Calculated properties

Crystal & Space group & System & Theory & Remark & Result & experiment \\
\hline
α-magnesium chloride & R-3m & nanosheet, 1 layer & LDA & - & electron affinity 2.5 eV & - \\
gallium selenide (GaSe) & - & nanosheet & TPSS & - & ionization energy 5.9 eV & - \\
Ti3NbSi8 & Amm2 & As substituting for Si (next to 2 Nb, 4 Si and 2 Ti), 6.25% As & GGA-PBEsol & - & lattice parameter along the a axis 7.168 Å; b-axis lattice constant 3.532 Å; c-axis lattice parameter 13.52 Å; average nearest-neighbor distance at the 8-coordinate dopant site 2.625 Å; relative change in volume per atom 1.216 % & - \\
monoclinic Cd2SSe & Cm & - & MACE-MPA-0+D3(BJ) (machine-learned potential) & - & E_f -0.6 eV atom⁻¹ & - \\
indium phosphide (InP) & - & (110)-oriented surface, 16.8 Å film & PBEsol+D3(BJ) & - & ionization energy 5.2 eV & ionisation energy = 5.85 eV ((110) face, photoemission) \\
Sr & Im-3m & (110) surface, 9.9 Å film & GGA-PBEsol & doubtful & DOS within ~0.2 eV of E_F 1.106 states/eV per atom & - \\
orthorhombic NiPtSi2 & Pmn2_1 & neutral silicon-on-platinum antisite (Si_Pt), 32-atom cell, from the pure elements & r²SCAN & doubtful: it includes the strain energy of another functional's geometry & formation enthalpy 3.4 eV & - \\
monoclinic BiGe2Sb3Te8 & Pm & nanosheet, 1 layer & rev-vdW-DF2 & - & conduction-band effective mass 0.09 m0 & - \\
D03 Fe3Ga & Fm-3m & - & LDA & doubtful: it includes the strain energy of another functional's geometry & E_f -0.1 eV atom⁻¹ & - \\
Sr2RuSnO6 & I4/m & - & GGA-PBE & - & lattice parameter along the a axis 5.676 Å; c-axis lattice parameter 8.195 Å; calculated density 6.177 g/cm3; mean nearest-neighbour distance 2.132 Å; average distance d_avg from Sr to the 8 nearest atoms 2.705 Å & - \\
orthorhombic Hf3O8Zr & Immm & - & SevenNet-0 (machine-learned potential) & - & cell volume per atom 13 Å3/atom & - \\
alpha-sodium metavanadate & - & (001)-oriented surface, 11.1 Å film & PET-MAD-S 1.6 (machine-learned potential) & - & E_surf 0.6 J m-2 & - \\
monoclinic FePt & C2/m & neutral platinum vacancy (V_Pt), 32-atom cell & GGA-PBE & - & avg. 1NN radial relaxation around the defect (+ outward, − inward) -0.050 Å; maximum atomic displacement in the host lattice 0.055 Å & - \\
orthorhombic CuO3PbSr & Imm2 & (100)-oriented surface, 7.0 Å film & GGA-PBEsol & - & work function Φ 2.6 eV & - \\
tetragonal zirconium titanate (ZrTiO4) & I-4m2 & neutral zirconium vacancy (V_Zr), under -1% of biaxial strain in the (001) plane, 30-atom cell, from the pure elements & MACE-MPA-0 (machine-learned potential) & - & formation enthalpy 14.3 eV & - \\
monoclinic MoO4W & Cm & nanosheet, 1 layer & HSE06@PBE & - & electron affinity 5.0 eV & - \\